ScGeIO6 (space group P312, No. 149), cell parameters taken from ScPbIO6 by HSE06 → avg. NN distance rNN 1.990 angstrom, mean Ge-site bond distance (CN = 6) 2.545 angstrom
LaYAgZn (space group P4mm) by PBEsol → formation enthalpy -0.3 eV per atom
SrBaO4 (space group C2/m) by r²SCAN → mass density 5.243 g/cc, avg. NN distance rNN 1.868 angstrom, lattice parameter along the a axis 7.742 angstrom, b-axis lattice constant 3.655 angstrom, cell parameter along the c axis 7.370 angstrom, β (conventional cell) 118.6 °
Ag2TeBr6 (space group R-3, No. 148) by r2SCAN+D3(BJ) → average volume per atom 29 Å³ per atom
ScGaAl2N4 (space group Cmmm, No. 65), -1.5% uniaxial strain parallel to [100] by PBEsol → theoretical band gap 2.1 eV
LaBr2 (lanthanum(II) bromide) (space group R3m, No. 160), (0001) plane strained biaxially by +2.4% by r2SCAN+D4 (remark: doubtful: the average over energy may be far from the value at the Fermi level itself, and can even change the other way) → DOS within ~0.2 eV of EF 1.527 states/eV per atom
Pt2AgSn (space group Fm-3m, No. 225) by PET-MAD-S 1.6 (machine-learned potential) → average volume per atom 17 Å³ per atom
CaGeF6 (space group Fm-3m, No. 225) by PET-MAD-S 1.6+D3(BJ) (machine-learned potential) → average volume per atom 16 Å³ per atom
WAl5 (space group R32, No. 155) by SOGGA → DOS within ~0.2 eV of EF 0.262 states/eV per atom
MgB2C2 (space group Pnnm, No. 58), [010]–[001] shear strain: +1.8% by optB88-vdW → theoretical band gap 1.5 eV
SrMgCo2Si2 (space group P-3m1) by HSEsol (remark: doubtful) → bulk modulus K 57 GPa
InNbO4 (space group P2/c), +4.5% shear strain between [100] and [010] by PET-MAD-S 1.6 (machine-learned potential) (remark: without LO-TO splitting) → highest optical phonon frequency at Γ 784 cm-1 [observed: unstrained InNbO4 (P2/c): highest zone-centre phonon = 817 cm⁻¹ (powder, Raman spectroscopy)]
AlP (aluminum monophosphide) (space group P42/mnm, No. 136), (100) plane strained biaxially by -1.5% by LDA → elastic strain energy 2.730 meV atom⁻¹, average in-plane stress (σxx + σyy)/2 (tensile > 0) -1.329 GPa
ZrReS4 (space group Cm, No. 8) by HSE06+D3(BJ) → bulk modulus K 62 GPa
KCdSbBrCl5 (space group P1, No. 1) by r²SCAN → formation enthalpy -1.4 eV per atom
ScPtC2 (space group P4/nmm, No. 129), cell parameters taken from ScCoC2 by HSE06 → theoretical band gap 0.0 eV
ordered CuIn0.2Al0.8 (space group P4/mmm, No. 123) by PBEsol (remark: doubtful: the cell is unstable against strain in DFT) → elastic stiffness constant C11 126.0 GPa, elastic stiffness constant C12 116.5 GPa, elastic stiffness constant C13 102.5 GPa, elastic stiffness constant C33 120.2 GPa, elastic stiffness constant C44 -83.29 GPa
BaFeRhP2 (space group I-4m2, No. 119) by PBEsol → DOS within ~0.2 eV of EF 0.443 states/eV per atom, G_VRH 59.32 GPa, aggregate Young's modulus Y (VRH) 148.4 GPa, elastic stiffness constant C11 208.6 GPa, elastic stiffness constant C12 77.50 GPa, elastic stiffness constant C13 57.22 GPa
Cs2LaLuS4 (space group P-3m1, No. 164) by r²SCAN → εs 12
KCoO2 (space group P4/nmm, No. 129), +2% biaxial strain parallel to (001), zero out-of-plane strain by r2SCAN+rVV10 (remark: not the ground state) → net spin moment 1.0 μ_B/atom
GaAl3N3As (space group Cm, No. 8) by r²SCAN → lowest zone-center optical phonon frequency (negative if imaginary) 112.8 cm-1
Tl4BiSb3 (space group I4/mmm, No. 139) by HSE06+D3(BJ) (remark: without LO-TO splitting) → highest optical phonon frequency at Γ 100 cm-1
Ag3PO4 (trisilver phosphate) (space group P-3m1, No. 164) by r2SCAN+D3(BJ) → lowest zone-center optical phonon frequency (negative if imaginary) 21.09 cm-1
Sr2CN2F2 (space group P-3m1, No. 164) by HSE06 → theoretical band gap 4.9 eV